Computed values

crystal & symmetry & system & method & calculated band gap [eV] & experimental value \\
\hline
Ca4TiN4 & P-1 & - & TASK & 3.00 & - \\
K2BaSrI6 & R3 & -1.5% biaxial strain in the (0001) plane, other dimensions held & r2SCAN0 & 6.18 & - \\
Mg₂ZnAs₂ & P3m1, no. 156 & - & DFT-HSE06 & 1.15 & - \\
Ag₂CO₃ & P2₁/m, no. 11 & external pressure of 5 GPa & CAM-B3LYP & 5.29 & Ag2CO3 (P21/m): optical gap = 2.36 eV (from a Tauc plot for an indirect gap, at an unstated temperature, by diffuse reflectance, on a powder) \\
SiGeO₄ & Cc, no. 9 & biaxial ε∥ = +0.8%, (001) plane & r2SCAN0 & 7.80 & - \\
LaGaSi & I41md & - & DFT-PBEsol & 0.00 & - \\
Rb2Mg2AsSb & P4mm & - & WC & 0.90 & - \\
Bi2GeO5 & Cmc21 & +3% biaxial strain in the (001) plane & DFT-r2SCAN & 3.11 & Bi2GeO5 (orthorhombic, Cmc21): optical gap = 3.35 eV (powder, nanostructure, from absorption edge near 370 nm, nanosheet microflowers, UV-vis diffuse reflectance) \\
Li₂TlPBr₆ & R-3, no. 148 & - & AM05 & 2.08 & - \\
AuInGe₂O₆ & R3, no. 146 & - & SCAN+rVV10 & 0.00 & - \\
YAuZn₂Ge & I4mm, no. 107 & - & DFT-r2SCAN & 0.00 & - \\
MgCd2Hg2Te5 & R3m & - & DFT-HSE06 & 0.85 & - \\